1. dimorphite (As4S3), under biaxial strain of +0.5% in the (001) plane: HSE06+D3 cell volume per atom 29.0 Å3/atom [measured: unstrained As4S3 (Pnma): volume = 26.08 Å³/atom (diffraction)]
2. Ni8 W1 [I4/mmm], uniaxial [100] strain of +1.2%: MEAM (force field) cell volume per atom 11.4 Å3/atom
3. Ba6FeCoC8 [P-1]: AM05 electronic DOS in a window of about ±0.4 eV centered on the Fermi energy 0.478 states/eV per atom, spin polarisation in the vicinity of the Fermi level -28.38 %, maximum local spin moment 1.496 μ_B
4. ZnRhTe [F-43m], -2.4% biaxial strain in the (110) plane: vdW-DF2 theoretical energy band gap 0.00 eV
5. Pd2Zn3 [P-3m1], +2% biaxial strain in the (0001) plane: DFT-PBEsol theoretical energy band gap 0.00 eV
6. Al2 Ga5 P3 Sb4 [R3m], under biaxial strain of +2% in the (0001) plane: MACE-MPA-0 (machine-learned potential) cell volume per atom 26.4 Å3/atom
7. Fe1 O3 Sb1 [Pnma]: DFT (r2SCAN) (remark: not the ground state) magnetic moment per atom 1.00 μB per atom
8. Al6 B1 P6 Sb1 [R3m]: MS-B86bl theoretical energy band gap 0.00 eV
9. anti-CdI2-type Ti2O [P-3m1]: hybrid DFT (HSE06) E_f -1.92 eV per atom
10. Cr3 S4 [R-3]: DFT (r2SCAN) (remark: doubtful: the average over energy may be far from the value at the Fermi level itself, and can even change the other way) electronic DOS in a window of about ±0.4 eV centered on the Fermi energy 0.641 states/eV per atom
11. NiAs-type AlP [P63/mmc], under biaxial strain of -0.75% in the (11-20) plane: PET-OMAD-S (machine-learned potential) cell volume per atom 15.8 Å3/atom
12. Ag2 Se2 Sn1 Te1 [Cmc21]: PBE0-1/3 theoretical minimum vertical band gap 2.106 eV
13. Te6 Ti1 W1 Zr1 [P-31m]: rev-vdW-DF2 theoretical energy band gap 0.00 eV
14. Co1 Rh1 W2 [P1]: hybrid DFT (HSE06) theoretical energy band gap 0.00 eV
15. SnCu3O4 [Pc]: BEEF-vdW (remark: doubtful: it includes the strain energy of another functional's geometry) ΔE vs. I-42m order 21.14 meV atom⁻¹
16. SrB2PbS6 [R-3]: MACE-MPA-0 (machine-learned potential) (remark: without LO-TO splitting) top zone-centre optical mode 683 cm^-1